Simulation summary

lanthanum yttrium aluminum oxide LaYAl<sub>2</sub>O<sub>6</sub> (R32), +2.4% biaxial strain parallel to (0001) by DFT-PBEsol => unit-cell parameter a 5.437 angstrom, c 12.71 angstrom, theoretical density 5.786 g/cc, mean nearest-neighbour (NN) spacing 2.011 angstrom, shortest Al–X distance (X in the first shell) 1.914 angstrom, distance from aluminum to the furthest atom in its first coordination sphere 1.941 angstrom
ScGe<sub>2</sub>SbSe<sub>5</sub> (P3m1) by PET-MAD-S 1.6 (machine-learned potential) (remark: doubtful: it includes the strain energy of another functional's geometry) => formation energy -0.7 eV atom⁻¹
intermetallic ReRu (Pm-3m) by optB86b-vdW (remark: doubtful: it includes the strain energy of another functional's geometry) => formation energy 0.6 eV atom⁻¹
211 MAX phase vanadium aluminium carbide by DFT-PBE => formation energy -0.6 eV atom⁻¹ [lab value: formation enthalpy -188.3 kJ/mol (298 K, from measured equilibrium temperature)]
BeO (F-43m), -1.6% biaxial strain in the (111) plane by DFT-PBE => unit-cell parameter a 3.794 angstrom, theoretical density 3.043 g/cc, mean nearest-neighbour (NN) spacing 1.638 angstrom, shortest O–X distance (X in the first shell) 1.638 angstrom, distance from oxygen to the furthest atom in its first coordination sphere 1.658 angstrom, relative change in the (111) interplanar spacing 0.463 % [lab value: unstrained BeO (P63mc): density 2.9 g/cm³ (293 K)]
calcium magnesium telluride CaMgTe<sub>2</sub> (P3m1), +2.4% biaxial strain parallel to (0001) by DFT-PBEsol => relative change in the (0001) interplanar spacing -3.351 %
β-germanium(IV) nitride (P6<sub>3</sub>/m) by DFT-PBEsol (remark: doubtful) => harmonic mean of the directional hole effective masses 5.438 m_0
BeZn<sub>3</sub>S<sub>3</sub>Se (R3m) by DFT-PBEsol => volume 19 A^3/atom
WMoC (Pna21) by DFT (r2SCAN) => unit-cell parameter a 5.215 angstrom, lattice constant b 6.081 angstrom, c 4.720 angstrom, theoretical density 12.95 g/cc, mean nearest-neighbour (NN) spacing 2.099 angstrom
vanadium tantalum oxide VTaO<sub>4</sub> (Cmc2<sub>1</sub>) by DFT-PBE (remark: not the ground state) => electron effective mass m* 1.54 m_0
macedonite (lead titanium oxide), uniaxial [001] strain of -0.5% by DFT-PBEsol => theoretical minimum direct band gap 2.159 eV
tungsten molybdenum carbide WMo<sub>3</sub>C<sub>4</sub> (P6<sub>3</sub>/mmc), (0001)-plane biaxial strain: +2.4%, cell clamped out of plane by DFT (LDA) => electronic DOS in a window of about ±0.4 eV centered on the Fermi energy 0.367 states/eV per atom, strain energy per atom 29.64 meV per atom, mean in-plane stress (negative in compression) 18.31 GPa
Cr2AlVSe6 (R3), at the lattice parameters of Cr2AlNbSe6 by DFT-PBEsol => mean nearest-neighbour (NN) spacing 2.507 angstrom, mean distance between the vanadium site and the 8 closest atoms 2.624 angstrom
scandium gallium nitride ScGaN<sub>2</sub> (P4/mmm) by PET-OMAD-S (machine-learned potential) => volume 10 A^3/atom
indium aluminum phosphide InAlP<sub>2</sub> (P-4m2), uniaxial [001] strain of -3% by GLLB-SC => electron effective mass m* 0.29 m_0
ruthenium cobalt silicide RuCoSi<sub>4</sub> (P4/mmm), P = 8 GPa by DFT-PBEsol => electronic DOS in a window of about ±0.2 eV centered on the Fermi energy 0.392 states/eV per atom
intermetallic AlCoPtNi (Pmmm), uniaxial [001] strain of +2% by DFT-PBE => electronic DOS in a window of about ±0.2 eV centered on the Fermi energy 0.994 states/eV per atom, Fermi-surface average of v<sub>F</sub> 2.292 10⁵ m/s, spin polarization P close to the Fermi level -66.64 %, highest spin moment of any atom 1.347 μ_B
rutile niobium(IV) oxide by DFT-PBE => bulk elastic modulus 235 GPa [lab value: NbO2 (phase not stated): bulk modulus 236 GPa (298 K, adiabatic)]
indium gallium phosphide In<sub>2</sub>Ga<sub>3</sub>P<sub>5</sub> (R3m) by r2SCAN+rVV10 => harmonic mean of the directional hole effective masses 0.250 m_0
lead tin selenide PbSnSe<sub>2</sub> (R-3m) by PET-OMat-S (machine-learned potential) (remark: without LO-TO splitting) => highest-frequency Γ mode without LO–TO splitting 136 cm^-1
Al2Cu (P4/mmm) by LDA (VWN) => electronic DOS in a window of about ±0.2 eV centered on the Fermi energy 0.308 states/eV per atom, Fermi-surface average of v<sub>F</sub> 10.62 10⁵ m/s
MnSnBi (Fmmm) by DFT-PBE => electronic DOS in a window of about ±0.2 eV centered on the Fermi energy 0.618 states/eV per atom, spin polarization P close to the Fermi level -20.19 %, highest spin moment of any atom 3.209 μ_B
vanadium molybdenum nitride VMo<sub>2</sub>N<sub>3</sub> (R32) by SevenNet-l3i5 (machine-learned potential) (remark: without LO-TO splitting) => highest-frequency Γ mode without LO–TO splitting 522 cm^-1
BiSbTe<sub>3</sub>, 2D sheet by HSE06@PBE => ionization energy 5.4 eV
TiAu2 (I4/mmm) by DFT-PBE => magnetic moment 0.1 μB/atom
cadmium zinc sulfide CdZnS<sub>2</sub> (P3m1) by DFT-PBEsol => bulk elastic modulus 67 GPa
Sb<sub>2</sub>SeTe<sub>2</sub>, 2D sheet by revPBE (remark: doubtful) => CBM depth below vacuum 4.2 eV
GaAl2P3 (Cmc21), Cmc21 order with 33% unlike pairs by GFN1-xTB (tight binding) => relative energy E<sub>rel</sub> (reference: Cm ordering) 5.996 meV per atom
Al5P2As3 (Cm) by DFT (LDA) (remark: doubtful) => electron effective mass m* 0.31 m_0
lead(II) telluride (Cmcm) by GFN1-xTB (tight binding) => relative energy (rocksalt phase = 0) 5.55 meV per atom
niobium titanium oxide NbTi<sub>3</sub>O<sub>8</sub> (P2/m) by LAK (remark: doubtful: it includes the strain energy of another functional's geometry) => total energy with respect to the C2/m structure -6.13 meV per atom
intermetallic KNi<sub>2</sub>In<sub>9</sub> (P6/mmm), +2% biaxial strain parallel to (11-20) by DFT-PBEsol => unit-cell parameter a 8.795 angstrom, c 4.391 angstrom, theoretical density 6.839 g/cc, mean nearest-neighbour (NN) spacing 2.808 angstrom, shortest K–X distance (X in the first shell) 3.816 angstrom, distance from potassium to the furthest atom in its first coordination sphere 4.398 angstrom [lab value: unstrained KNi2In9 (P6/mmm): a = 8.791, c = 4.238 Å (293 K, diffraction)]